tetragonal ScCuCl4 (space group No. 82) / r2SCAN+D3(BJ)+SOC / calculated lowest direct band-gap energy E_dir 2.533 eV
RaCd2P2 (space group P-3m1) / DFT-HSE06 / calculated lowest direct band-gap energy E_dir 1.202 eV / hole effective mass (harmonic mean over directions) 0.195 m_0
RbLiZnO2 (space group P3m1), on the lattice of KLiZnO2 / DFT-HSE06 / calculated lowest direct band-gap energy E_dir 3.630 eV
rhombohedral Al2NP (space group No. 160), 5 GPa / r2SCAN0 / calculated lowest direct band-gap energy E_dir 1.287 eV
rhombohedral Hf2AlCuO6 (space group No. 146), 8 GPa / DFT (LDA) / calculated lowest direct band-gap energy E_dir 1.897 eV
trigonal Hf3TeSe5 (space group No. 157) / HSE12s / calculated lowest direct band-gap energy E_dir 1.794 eV
rhombohedral BiLuO3 (space group No. 148), 8 GPa / DFT-HSE06 / calculated lowest direct band-gap energy E_dir 3.627 eV
hexagonal ZnMgO2 (space group No. 186), 6 GPa / mTASK / calculated lowest direct band-gap energy E_dir 3.511 eV; vs experiment: ZnMgO2 (alloy, P63mc): band gap = 4.5 eV (film)
CsRbSn2F6 (space group Pm), on the lattice of CsRbGe2F6 / GW (G0W0 from r2SCAN) / calculated lowest direct band-gap energy E_dir 4.132 eV
trigonal AlInSb2 (space group No. 156), +4.5% equibiaxial strain in (11-20) / DFT-r2SCAN (remark: doubtful: the gap is so narrow that the bands may be crossed or inverted) / calculated lowest direct band-gap energy E_dir 0.051 eV
K2P2SO5 (space group Imm2) / DFT-HSE06 / calculated lowest direct band-gap energy E_dir 5.480 eV
tetragonal B4PAsSb2 (space group No. 121) / DFT-PBEsol / calculated lowest direct band-gap energy E_dir 0.745 eV
Cs2LiYI6 (space group Fm-3m) / DFT-HSE06 / calculated lowest direct band-gap energy E_dir 4.049 eV
trigonal BiSrAsO6 (space group No. 149), +1.2% equibiaxial strain in (0001) / DSH / calculated lowest direct band-gap energy E_dir 4.667 eV
tetragonal AlGaIn2P4 (space group No. 115) / DFT (LDA) / calculated lowest direct band-gap energy E_dir 1.295 eV
triclinic GaTlAg2SSe3 (space group No. 1) / DFT-r2SCAN / calculated lowest direct band-gap energy E_dir 0.238 eV
chalcopyrite CuBSe2, -4.5% (100) biaxial strain, out-of-plane dimension fixed / DFT-PBEsol / calculated lowest direct band-gap energy E_dir 1.054 eV
anatase-type ZrO2 / DFT-HSE06 / calculated lowest direct band-gap energy E_dir 5.797 eV; vs experiment: ZrO2 (monoclinic, P21/c): smallest direct gap = 5.3 eV (electron energy loss spectroscopy)
tetragonal CdNaPO4 (space group No. 82), +1.5% equibiaxial strain in (100) / DFT (LDA) / calculated lowest direct band-gap energy E_dir 3.711 eV
hexagonal HgCaO2 (space group No. 194) / DFT-PBEsol (remark: doubtful: two programs disagree under PBEsol) / calculated lowest direct band-gap energy E_dir 2.232 eV
Pb2SeS (space group C2/m) / DFT-r2SCAN / calculated lowest direct band-gap energy E_dir 0.688 eV; vs experiment: PbS0.5Se0.5 (alloy, Fm-3m): band gap = 0.33 eV (300 K)
rhombohedral ZnSiO3 (space group No. 155) / DFT-r2SCAN / calculated lowest direct band-gap energy E_dir 4.458 eV
tetragonal MgCs2H4 (space group No. 139), -0.8% axial strain in the [100] direction / v2-sregTM / calculated lowest direct band-gap energy E_dir 3.260 eV
tetragonal Al2GaAs2Sb (space group No. 119), +0.75% axial strain in the [100] direction / DFT-PBEsol / calculated lowest direct band-gap energy E_dir 0.849 eV